[r2SCAN+SOC] GaCuGe (space group P4/nmm, no. 129): average volume per atom = 16.3 Å³/atom
[r²SCAN] K₂FrF₃ (space group P3̄m1, no. 164), uniaxial [0001] strain of +2.4% (remark: without LO-TO splitting): highest-frequency Γ mode without LO–TO splitting = 272 cm^-1
[r²SCAN] RhIrMo₂ (space group P4/mmm, no. 123): average volume per atom = 14.6 Å³/atom
[r2SCAN+D3(BJ)] CuAgAsO₄ (space group I4̄, no. 82), +4.5% shear deformation between [100] and [001]: maximum site-projected spin moment = 0.655 μ_B, strain energy = 1.865 meV/atom, tangential stress = 1.010 GPa
[r²SCAN] ilmenite-type zinc metasilicate, uniaxial ε_[11̄00] = -2.25%, ε⊥ = 0: lowest zone-centre optic mode frequency (negative when imaginary) = 154.9 cm^-1
[r²SCAN] HfPbO4 (space group Pmmm): average volume per atom = 13.3 Å³/atom
[r²SCAN] WNi3In2 (space group P4/mmm) (remark: without LO-TO splitting): highest-frequency Γ mode without LO–TO splitting = 216 cm^-1
[HSE06] BaAuZn2 (space group R3m): lowest zone-centre optic mode frequency (negative when imaginary) = 50.27 cm^-1
[LDA] CuAl4 (space group R-3m): density of electronic states g(E) within roughly 0.2 eV on either side of the Fermi level = 0.369 states/eV per atom
[HSE06] ZnIn₂Ba₃ (space group P4/mmm, no. 123): Hill shear modulus = 12.92 GPa, Young's modulus (Voigt–Reuss–Hill average) = 32.28 GPa, elastic modulus C11 = 30.13 GPa, elastic modulus C12 = 15.81 GPa, elastic modulus C13 = 17.58 GPa, elastic modulus C33 = 31.22 GPa
[PET-OMat-S (machine-learned potential)] Nb₂Hf₂C₃N (space group Pmmm, no. 47): average volume per atom = 11.9 Å³/atom
[HSE06] Zr2MoB6 (space group P6/mmm): density of electronic states g(E) within roughly 0.2 eV on either side of the Fermi level = 0.309 states/eV per atom
[MACE-MPA-0 (machine-learned potential)] zircon-type ScVO4 (space group I41/amd), at 6 GPa (remark: without LO-TO splitting): highest-frequency Γ mode without LO–TO splitting = 932 cm^-1 [experimental value: ScVO4 (I41/amd) at ambient pressure: highest zone-centre phonon 914.2 cm⁻¹ (powder, Raman)]
[PBEsol] ScSbFe₂O₆ (space group R3, no. 146) (remark: not the ground state): enthalpy of formation = -1.75 eV per atom
[r2SCAN+rVV10] HfSeTe (space group P3m1), at 3 GPa: average volume per atom = 25.9 Å³/atom
[HSE06] Zn₃AgKSO₃ (space group Cm, no. 8) (remark: doubtful: the cell and its end members may not have kept one structure): ΔE_mix vs. Cm KAgZn₃O₄ and Cm KAgZn₃S₄ = 38.67 meV/atom
[HSE06] CdCuAgSiTe₄ (space group I4̄, no. 82), (110) biaxial strain, ε = -1%: theoretical lowest direct bandgap = 1.132 eV, strain energy = 1.540 meV/atom, mean in-plane normal stress in the tension-positive convention = -0.827 GPa
[HSE06] Ga₇NSb₆ (space group I4̄m2, no. 119), in the Ga₇NAs₆ lattice: density of electronic states g(E) within roughly 0.4 eV on either side of the Fermi level = 0.054 states/eV per atom
[HSE06+D3(BJ)] NbF₂Cl₂ (space group P2/c, no. 13), under 4.5 GPa pressure: average volume per atom = 17.1 Å³/atom
[HSE06] Rh₃V₂ (space group Immm, no. 71), under 8 GPa pressure: average volume per atom = 13.0 Å³/atom
[PBEsol] AlLaLi₂O₄ (space group I4̄2m, no. 121), (110) biaxial strain, ε = +2.4%: static dielectric constant κ = 15.3
[PET-OMat-S (machine-learned potential)] Cu₂LaBaGe₂ (space group P3̄m1, no. 164) (remark: without LO-TO splitting): highest-frequency Γ mode without LO–TO splitting = 189 cm^-1
[LDA] potassium phosphide (space group P6₃/mmc, no. 194), (0001) biaxial strain, ε = +3.6% (remark: doubtful: the gap is so narrow that the bands may be crossed or inverted): theoretical lowest direct bandgap = 0.094 eV
[LDA] barium trisulfide (space group P4̄2₁m, no. 113), (001) biaxial strain, ε = +1.5%: average volume per atom = 23.4 Å³/atom [experimental value: unstrained BaS3 (P21212): volume 24.16 Å³/atom (diffraction)]
[r2SCAN+rVV10] PdIr₂Zr (space group P4/mmm, no. 123): density of electronic states g(E) within roughly 0.2 eV on either side of the Fermi level = 0.613 states/eV per atom, average band velocity magnitude at EF = 5.106 10⁵ m/s
[PBEsol] MnCo3 (space group Pm-3m): average volume per atom = 10.1 Å³/atom
[PBEsol] HgCdMg₂Te₄ (space group P3m1, no. 156), (0001) biaxial strain, ε = -2%: strain energy = 5.802 meV/atom, mean in-plane normal stress in the tension-positive convention = -1.388 GPa
[PBEsol] ScY₃S₄ (space group Pm3̄m, no. 221): theoretical density = 4.647 g/cm3, average distance from each atom to its closest neighbor = 2.698 Å, lattice constant a = 5.397 Å, average nearest-neighbor distance around Y (CN = 6) = 2.698 Å, average nearest-neighbor distance around Sc (CN = 6) = 2.698 Å
[r²SCAN] In₃AsSb₂ (space group P4̄m2, no. 115): enthalpy of formation = -0.27 eV per atom
[PBEsol] chalcopyrite silver gallium telluride, (110) biaxial strain, ε = +1.5% (remark: without LO-TO splitting): highest-frequency Γ mode without LO–TO splitting = 196 cm^-1
[r²SCAN] Zn₃PtMg₂ (space group R3̄m, no. 166): theoretical density = 7.663 g/cm3, average distance from each atom to its closest neighbor = 2.688 Å, lattice constant a = 5.067 Å, cell length c = 12.86 Å, average of the 6 shortest interatomic distances from the Pt site = 2.595 Å
[HSE06+D3(BJ)] ThK₂I₂Br₄ (space group C2/m, no. 12): largest normal-mode wavenumber at the simulation cell's Brillouin-zone center = 179.9 cm^-1